DFT results

Crystal, Symmetry, Case, Functional, Remark, Result, experimental value
FePtNi6, Pmm2, +1% biaxial strain in the (001) plane, GGA-PBEsol, -, magnetic moment 0.86 μB/atom, -
GeSiN2O, No. 9, +1% equibiaxial strain in (001), HSE06@PBE, -, calculated direct band gap 5.258 eV, -
ordered Ge0.5Si0.5O2, No. 20, "(010) biaxial strain, ε_∥ = +1%, ε_⊥ = 0", MACE-MPA-0 (machine-learned potential), -, energy relative to the unstrained structure 0.424 meV atom⁻¹; avg. in-plane stress (+ = tension) 0.436 GPa, -
cuprite Cu2O, -, "(111) biaxial strain, ε_∥ = +2.4%, ε_⊥ = 0", HSEsol, -, calculated direct band gap 1.899 eV, "unstrained Cu2O (cuprite, Pn-3m): band gap 2.1 eV"
rutile SnO2, -, -, rigid-ion Morse (force field), without LO-TO splitting, ω_max(Γ) 857 cm-1, "highest zone-centre phonon 777 cm⁻¹ (rutile, single crystal, B2g mode)"
Os2P2NCl, No. 7, "ε_[010] = -1.5%, uniaxial", LDA, -, longest Cl–X distance (X = first-shell neighbor) 2.344 angstrom; average transverse strain 0.321 %, -
MgSnAs2, P3m1, -, GGA-PBEsol, -, enthalpy of formation -0.21 eV atom⁻¹, -
Cs2NaF3, P-3m1, -, GGA-PBEsol, -, static relative permittivity 11.4, -
ordered In0.5Ga0.5N, No. 160, -, GGA-PBE, doubtful: the gap is so narrow that the bands may be crossed or inverted, calculated direct band gap 0.108 eV, "In0.5Ga0.5N (alloy, wurtzite, P63mc): band gap 1.75 eV (film, 295 K, optical absorption)"
TiPt2S2Se4, -, "sheet, -2% uniaxial strain along a shortest lattice vector", r²SCAN, -, cell parameter a 3.534 angstrom; length of lattice vector b 18.36 angstrom; average nearest-neighbor distance 2.435 angstrom; vertical distance between the top and bottom atoms 3.168 angstrom; distance from selenium to the closest atom in its first coordination shell 2.471 angstrom; longest Se–X distance (X = first-shell neighbor) 2.667 angstrom, -
HfGeO4, No. 59, -, GGA-PBE, doubtful, harmonic average of the effective mass of holes over crystal directions 3.436 mₑ, -
MnSi2, No. 140, -, CHGNet 0.3.0 (machine-learned potential), without LO-TO splitting, ω_max(Γ) 250 cm-1, -
Ti2CuAl, Cmmm, +3.6% uniaxial strain along [100], GGA-PBEsol, -, electronic density of states near the Fermi level (within about 0.2 eV) 1.101 states/eV per atom; avg. Fermi velocity v_F 2.802 10⁵ m/s; energy relative to the unstrained structure 4.090 meV atom⁻¹; uniaxial stress (tension positive) 2.564 GPa, -
SnCuAg2, No. 187, -, PET-MAD-S 1.6 (machine-learned potential), -, lowest zone-center optical phonon frequency (negative if imaginary) 26.16 cm-1, -
Cu2MgSe2, No. 115, "ε_[100] = +0.5%, uniaxial", GGA-PBEsol, -, mean atomic volume 19.2 Å³ per atom, -
LiPt7, No. 225, -, GGA-PBE, -, electronic density of states near the Fermi level (within about 0.2 eV) 1.159 states/eV per atom, -
ScAs, Fm-3m, on the lattice of ScP, LDA, -, electronic density of states near the Fermi level (within about 0.2 eV) 0.139 states/eV per atom, -
Rh2O3, No. 167, -, SevenNet-0+D3(BJ) (machine-learned potential), without LO-TO splitting, ω_max(Γ) 517 cm-1, -
YPtBi, F-43m, -, LDA, -, B_0 107 GPa, -
Ti2Zr3HfN6, No. 164, "ε_[11-20] = +3%, uniaxial", SevenNet-l3i5 (machine-learned potential), -, energy relative to the unstrained structure 8.865 meV atom⁻¹; uniaxial stress (tension positive) 8.339 GPa, -
wurtzite CdSe, P63mc, -1% uniaxial strain along [0001], GGA-PBE, without LO-TO splitting, ω_max(Γ) 176 cm-1, -
Hf2LaNaO6, No. 123, -, GGA-PBEsol, doubtful, enthalpy of formation -3.26 eV atom⁻¹, -
Al2GaIn3N6, No. 8, -, HSE06@PBE, -, calculated band gap 1.83 eV, -
Sr2TiNbO6, P4/mmm, "+1.6% uniaxial strain along [001], other dimensions held", GGA-PBEsol, -, electronic density of states near the Fermi level (within about 0.2 eV) 0.194 states/eV per atom; energy relative to the unstrained structure 3.416 meV atom⁻¹; uniaxial stress (tension positive) 5.313 GPa, -
zinc-blende ZnSe, F-43m, -, PBE0, -, calculated band gap 2.84 eV, "band gap 2.67 eV (300 K, direct)"
CsCl-type GaRu, -, -, GGA-PBEsol, without LO-TO splitting, ω_max(Γ) 223 cm-1, -
m-HfO2, -, +2% equibiaxial strain in (001), GGA-PBEsol, -, calculated band gap 3.96 eV, "unstrained HfO2 (monoclinic, P21/c): band gap 5.8 eV"
ScSbSe2Te, No. 160, -0.8% equibiaxial strain in (0001), PBE+D3(BJ), -, calculated band gap 0.00 eV, -
ordered AlP0.5As0.25Sb0.25, No. 111, -, MACE-MPA-0 (machine-learned potential), -, lowest zone-center optical phonon frequency (negative if imaginary) 88.62 cm-1, -
ordered Ba0.5Sr0.5Al4, No. 65, -, SevenNet-0 (machine-learned potential), -, B_0 47 GPa, -
Zn2TlNaF6, No. 25, -, SCAN, doubtful, harmonic average of the effective mass of holes over crystal directions 1.579 mₑ, -
ordered Sn0.5Ge0.5Se, -, "2D sheet, uniaxial ε = +1% along the shortest lattice translation", MACE-MPA-0 (machine-learned potential), without LO-TO splitting, ω_max(Γ) 214 cm-1, -